Compound, Space group, Case, Method, Remark, Result, experiment
Sc5SiS4, I4/m, -, r²SCAN, -, magnetic moment per atom 0.00 μB per atom, -
Ba2O(SO4), C2/m, -, r2SCAN0, -, computed band gap Eg 6.05 eV, -
Ta5As4, I4/m, -, "r2SCAN+rVV10, from the optical spectrum", -, "ωp,intra 2.71 eV", -
columbite-type magnesium niobate (010) surface, -, -, r²SCAN, -, E_surf 1.05 J/m², -
Ti3NiZn2, P4mm, -, r²SCAN, -, cell volume per atom 14.7 A^3/atom, -
Nb2FeB2, P4/mbm, "gap: HSE06, wavelength: 365, period: 100, width: 30, height: 150", an index that was given by hand, with an index that was given by hand, extinction ratio of the wire-grid polariser at a wavelength of 365 nm 32.5 dB; wire-grid transmittance T at λ = 365 nm 67 %; film n at 365 nm 2.54; extinction coefficient κ of the film at a wavelength of 365 nm 3.05, -
Mn3Pt5, Cmmm, -, "r2SCAN+DMFT at 600 K with a fixed double counting, paramagnetic, with an assumed rate for phonons", -, dc resistivity ρ at T = 600 K (DMFT) 78 μΩ·cm; Seebeck coefficient S at T = 600 K from dynamical mean-field theory 14.4 μV/K, -
Cs2Zr(BO3)2, R-3m, -, r²SCAN, -, cell volume per atom 16.0 A^3/atom, -
Ta4SiB (211) surface, P4/mcc, -, r²SCAN, -, E_surf 3.09 J/m², -
LuTaC2, R-3m, -, GGA-PBEsol, -, cell volume per atom 12.2 A^3/atom, -
TaMn, Pm-3m, -, "r2SCAN+DMFT at 600 K with a fixed double counting, paramagnetic, with an assumed rate for phonons", with mostly assumed scattering, "dc resistivity ρ at T = 600 K (DMFT) 32 μΩ·cm; thermopower S (DMFT, PM phase, 600 K) 0.0 μV/K", -
Mn2FeTaO6, R3, -, r2SCAN+U, -, computed min. direct gap 2.07 eV, -
AlF3, Pm-3m, (110) surface, r2SCAN+rVV10, -, E_surf 1.12 J/m², -
Pt2In2O7, Fd-3m, -, r²SCAN, -, magnetic moment per atom 0.00 μB per atom, -
CaPdBi2, P4/nmm, -, r²SCAN, -, width of the hyperbolic energy window 0.00 eV; chroma C* 26; CIELAB lightness 84; redness (a*) -2; CIELAB b* 26; plasma energy (minimum over polarisation directions) 2.24 eV, -
La3ScO6, Ia-3, temperature: 300, Boltzmann equation in r2SCAN, -, "mean phonon thermal conductivity at 300 K calculated with the r2SCAN functional 2.63 W/(m K); lowest directional κL at 300 K (r2SCAN, phonon BTE) 2.63 W/(m K); ratio of largest to smallest principal lattice thermal conductivity at 300 K from the phonon Boltzmann equation at the r²SCAN level 1.00; average frequency-normalised phonon linewidth at 300 K (Boltzmann transport, r2SCAN) 4.80 %; r2SCAN BTE coherent share of κ_lat at 300 K 21.77 %", -
AgCdGaTe3, Cm, -, a fit to the RPA's screening (on r2SCAN's bands), -, range-separation parameter μ 1.14 Å⁻¹, -
YAgSb2, P4/nmm, -, optB86b-vdW, -, heat of formation -0.65 eV per atom, -
LaCoN3, C2/m, -, Boltzmann equation in the hybrid HSE06, -, off-diagonal fraction κOD/κL at 300 K from phonon Boltzmann transport at the HSE06 level 8.76 %; ratio of maximum to minimum directional lattice thermal conductivity at 300 K from the Boltzmann transport equation with HSE06 1.82; HSE06 Boltzmann-transport lattice thermal conductivity κl along the poorest-conducting direction at 300 K 1.88 W/(m K); mean ratio of phonon linewidth to phonon frequency at 300 K from the Boltzmann equation with HSE06 force constants 4.37 %; directionally averaged HSE06 κL at 300 K 2.41 W/(m K), -
Cr2P4O13, P21/c, -, r2SCAN+U, -, bulk modulus B 70 GPa, -
Sr2AgIn3 (0001) surface, P3m1, -, r²SCAN, -, E_surf 0.60 J/m², -
Ag3Te2, C2/m, -, r²SCAN, -, heat of formation -0.08 eV per atom, -
NaHf4N5, Immm, -, fully quasi-harmonic phonons in HSE06 (with r2SCAN's k-mesh correction), -, "αV/3 (300 K, full QHA, HSE06) 7.5 10⁻⁶/K", -
CsCu3TiSe4, P2, -, r2SCAN+rVV10, -, magnetic moment per atom 0.00 μB per atom, -
BaNiS2, P4/nmm, -, r2SCAN+rVV10, -, cell volume per atom 21.9 A^3/atom, volume = 21.82 Å³/atom (diffraction)
Sr3AsP2, P-62m, "temperature: 600, bands: hse06, carriers: holes, doping: 19", phonons at Γ and the response to a field (r2SCAN), -, static dielectric constant used in AMSET 11.5; effective polar phonon frequency in energy units 27 meV, -
LaIrIn2, Pbcm, -, r²SCAN, -, cell volume per atom 23.4 A^3/atom, -
NdHfSbO6, P312, "temperature: 300, grain: 20, mass of: Nd, mass: 45.0", "Boltzmann equation in r2SCAN, with Nd's mass set to 45", -, "average lattice thermal conductivity at 300 K for a grain size of 20 nm (BTE, r2SCAN, atomic mass of one element modified) 3.12 W/(m K)", -
K3TbCl6 (10-2) surface, P2_1/c, -, r²SCAN, 4f levels left out, VBM depth below vacuum 6.51 eV, -
CaNiSi2, Cmcm, spin-orbit: if heavy, "phonons alone in r2SCAN, at 300 K", -, "ρph(300 K) 18.93 μΩ·cm; r2SCAN electron mean free path at 300 K, including any spin-orbit correction 7.4 nm", -
cubic thallium iodide, -, -, PBE0, without LO-TO splitting, highest phonon wavenumber at q = 0 (without LO–TO splitting) 19 cm^-1, zone-centre TO phonon = 52 cm⁻¹ (CsCl type)
Ag3In2, P-3m1, -, r²SCAN, -, "root-mean-square band velocity at EF 11.74 10⁵ m/s; ωp,a 6.59 eV; ωp,b 6.59 eV; plasma frequency along the c axis 6.30 eV", -